At the DFT-r2SCAN level, the Y-Ni-Ga compound Y5NiGa2 in #69 shows a ΔHf of -0.47 eV/atom.
According to r2SCANh, perovskite CeFeO3 has a calculated energy gap of 1.33 eV.
At the DFT-HSE06 level, β-boric oxide in #36 shows a calculated min. direct gap of 10.89 eV.
According to DFT-PBE, HSi3O5F in #6 has a magnetization M of 0.00 μB per atom.
According to DFT-HSE06, La2SeS2 in #62 has a calculated min. direct gap of 1.41 eV, a ρ_calc of 5.38 g cm⁻³ and an energy relative to competing phases of -5 meV/atom.
At the DFT-r2SCAN level, Ni2ZnB (nickel zinc boride) in #11 shows a shear modulus μ of 81 GPa and an E-modulus of 212 GPa.
According to vdW-DF3-opt2, AgHg2AuO4 (silver mercury gold oxide) in #2 has a ΔHf of -0.30 eV/atom.
According to DFT-PBE, the Ce-Pt-In compound CePtIn in #62 has a ΔHf of -0.87 eV/atom.
According to DFT-r2SCAN, Ba2PdWO6 (barium palladium tungsten oxide) in #225 has a maximum atomic magnetic moment μ_max of 1.27 μ_B, a magnetic polarization J of 0.00 T and a lowest energy among non-FM spin configurations, referenced to FM of -97.5 meV per magnetic atom.
According to r2SCAN+U+rVV10, NaCl-type lithium bromide has a magnetization M of 0.00 μB per atom.
At the DFT-r2SCAN level, ScIr4InAs (scandium iridium indium arsenide) in #123 shows a ΔHf of -0.27 eV/atom.
At the rev-vdW-DF2 level, AcHCl2 in #194 shows a ρ_calc of 5.04 g cm⁻³ and an energy relative to competing phases of 21 meV/atom.
According to DFT-r2SCAN, BaSiB2O6 in #1 has a ρ_calc of 4.29 g cm⁻³, an energy relative to competing phases of 60 meV/atom and an E_coh per atom of 6.53 eV/atom.
According to DFT-PBE, Mo2ZnN (molybdenum zinc nitride) in #194 has a calculated energy gap of 0.00 eV.
According to DFT-HSE06, Cs2NaAl3F12 (cesium sodium aluminum fluoride) in #166 has a calculated energy gap of 9.45 eV.
According to DFT-r2SCAN, Tl2ScTa3O10 (thallium scandium tantalum oxide) in #8 has a volume per atom of 15.4 Å^3/atom.
According to r2SCAN+rVV10, CdZnCl4 (cadmium zinc chloride) in #10 has a ΔHf of -1.41 eV/atom.
According to DFT-HSE06, lead bismuth oxyiodide in #129 has a ΔHf of -0.98 eV/atom.
At the DFT-HSE06 level, MgZn2BeTe4 (magnesium zinc beryllium telluride) in #7 shows a calculated min. direct gap of 2.83 eV.
At the r2SCAN+D4 level, SbCl3 in Pnma shows a ρ_calc of 3.24 g cm⁻³ and an energy relative to competing phases of -285 meV/atom. In the lab, it shows a density of 3.14 g/cm³ (orthorhombic, 298 K).
According to DFT-r2SCAN, YTiB4 (yttrium titanium boride) in #191 has a ΔHf of -0.83 eV/atom.
According to r2SCAN+rVV10, CuAu-ordered copper thiogallate in #115 has a ΔHf of -0.70 eV/atom.
According to DFT-r2SCAN, Na2CdCl4 (sodium cadmium chloride) in #55 has a volume per atom of 23.6 Å^3/atom.
According to DFT-PBE, the Ti-Pt compound Ti3Pt in #223 has a volume per atom of 16.1 Å^3/atom. Measurements on it find a volume of 15.91 Å³/atom (diffraction).